NbW3S5Te3 [P3m1], +1.5% equibiaxial strain in (0001) | r2SCAN+D3(BJ) | DOS within ~0.4 eV of EF 0.247 states/eV per atom | elastic strain energy 5.968 meV per atom | average in-plane stress (tensile positive) 3.207 GPa
C13H11Br2N2Sb [Cm], at 2 GPa | r²SCAN (remark: doubtful: two programs disagree under PBEsol) | mean atomic volume 11.1 Å³/atom [observed: C13H11Br2N2Sb (Cm) at ambient pressure: volume 12.23 Å³/atom (120 K, diffraction)]
YPt4Ag [F-43m] | HISS | DOS within ~0.2 eV of EF 0.450 states/eV per atom
Al6GaP4As3 [R3m], -0.8% equibiaxial strain in (0001) | HSE | lattice parameter a 3.899 Å | unit cell dimension c 67.64 Å | density ρ 3.247 g/cm3 | mean NN distance 2.384 Å | shortest As nearest-neighbour distance 2.413 Å | distance from arsenic to the furthest atom in its first coordination sphere 2.454 Å
Ba2RuCdN [P4/mmm] | GAM | B0 45 GPa
C6H6N4O2 [P-1], at a pressure of 2 GPa | r2SCAN+D3(BJ)-ATM | theoretical smallest valence-to-conduction band gap at the same k-point 2.701 eV
AuAg4Zn4 [I4/mmm] | MACE-MPA-0 (machine-learned potential) (remark: doubtful: it relaxed to a cell whose proportions differ from the given one's by over 8%) | mean atomic volume 16.4 Å³/atom
GaAl4PAs4 [Imm2] | MACE-MPA-0 (machine-learned potential) | Debye temperature from elastic constants 370.1 K